- MnRbSb (space group #129): r2SCAN+rVV10 largest atomic spin magnetic moment 4.229 μ_B; vs expt.: ordered moment = 4.22 μB (for Mn, at 9.9 K, by neutron diffraction)